Computed values

According to r2SCAN+U, Ba₃Ti₂Tc₂O₁₁ (Cmm2) has a calculated band-gap energy of 1.18 eV.
At the r2SCAN level, orthorhombic KMgCl₃ shows a formation enthalpy of -2.21 eV per atom.
At the PBEsol level, CsAlTiO₄ (F-43m) shows a volume of 19.8 Å³ per atom.
According to HSE06, Na₂YAuO₃ (P4/mmm) has a calculated Eg (direct) of 2.98 eV.
According to r2SCAN, CsPtSn (P-43m) has a formation enthalpy of -0.16 eV per atom.
At the PBE level, beta-PdCu shows a density of 10.30 g/cm³, an E_compound − E_competing phases of -24 meV atom⁻¹, an atomization energy per atom of 3.73 eV per atom and a DOS(EF) of 0.69 per eV per atom.
According to r2SCAN, B19 MgCd has a formation enthalpy of -0.10 eV per atom. In experiments on it, the formation enthalpy is -16.7 kJ/mol for MgCd, or -0.0867 eV/atom (298 K).
According to r2SCAN+U, LuAc₂WO₆ (P2₁/c) has a total magnetic moment per atom of 0.00 μB per atom.
At the r2SCAN level, K₂Pt₂In (C2/m) shows a volume of 27.0 Å³ per atom.
According to HSE06 with spin-orbit coupling, CsKAgSb (Ama2) has an Eg,dir − Eg (HSE06+SOC) of 0.09 eV and a spin–orbit lowering of the HSE06 gap Eg of 0.06 eV.
According to r2SCAN, SrNi₁₂B₆ (R-3m) has a density of 7.39 g/cm³, an E_compound − E_competing phases of -55 meV atom⁻¹, an atomization energy per atom of 5.34 eV per atom and a DOS(EF) of 0.47 per eV per atom.
According to r2SCAN, Ti₂C (R-3m) has a total magnetic moment per atom of 0.00 μB per atom.
At the r2SCAN+rVV10 level, K2CuAuCl6 (P21) shows a formation enthalpy of -1.29 eV per atom.
According to r2SCAN+U, LiNi2FeO4 (P4122) has a total magnetic moment per atom of 0.62 μB per atom.
At the HSE06 level, Ca₂BiF₇ (I4/mmm) shows a formation enthalpy of -3.32 eV per atom.
At the HSE06 level, BaSrAuN (Cmcm) shows a calculated Eg (direct) of 0.09 eV.
According to r2SCAN+U, Cr2O3 (R-3c) has a volume of 9.7 Å³ per atom. Experiment gives Cr2O3 (R-3c) a volume of 9.65 Å³/atom (diffraction).
At the r2SCAN level, CsAs₃F₁₀ (P2₁/m) shows a formation enthalpy of -2.38 eV per atom.
According to HSE06, CaBiO2Br (P21/m) has a calculated Eg (direct) of 4.31 eV.
According to r2SCAN, Ta₂Ni₃ (Immm) has a volume of 13.5 Å³ per atom.
According to HSE06, Cs3Au3As2 (Cmcm) has a calculated band-gap energy of 1.80 eV.
At the PBE level, TiMnCo2Sb2 (P-4m2) shows a largest site-resolved magnetic moment of 3.33 μB, a μ_0M_s of 0.35 T, an absolute value of the spin polarization at EF of 100 % and a FM stabilisation energy against the most favourable competing order of 8 meV per magnetic atom.
At the optB86b-vdW level, LiBiPoI2 (P63mc) shows a formation enthalpy of -0.66 eV per atom.
At the r2SCAN level, GdCrRu4Si3 (P4/nmm) shows a formation enthalpy of -0.71 eV per atom.